[DFT-HSE06] gamma-Ge3N4 (Fd-3m), on the r2SCAN structure: computed smallest valence-to-conduction band separation at the same k-point = 3.49 eV
[RPBE] marcasite-type FeSe₂ (#58): formation energy = -0.2 eV/atom [experimental value: formation enthalpy = -108.7 kJ/mol (powder, 298.15 K, assessed thermochemical data)]
[revPBE+D3] Ba₃Ta₂Se₉ (#14): volume per atom = 27 A^3/atom [experimental value: volume = 28.37 Å³/atom (273 K, diffraction)]
[BLYP] Laves phase CsBi₂ (#227): longitudinal sound velocity = 2.09 km s⁻¹, shear wave velocity = 1.00 km s⁻¹, Debye temperature = 95.2 K [experimental value: Debye temperature = 123 K (single crystal, calorimetric, low-temperature specific heat)]
[PBE+D3] TbPO4 (I41/amd): C33 = 356 GPa, C44 = 70.5 GPa, C66 = 15.4 GPa
[PBE+D3] NaYbS2 (R-3m): volume per atom = 21 A^3/atom [experimental value: volume = 21.68 Å³/atom (293 K, diffraction)]
[MS2] spinel HgCr₂S₄: formation energy = -0.8 eV/atom
[DFT-r2SCAN] Nowotny–Juza LiCdP: unit cell dimension a = 6.089 Å [experimental value: a = 6.089 Å (powder X-ray diffraction)]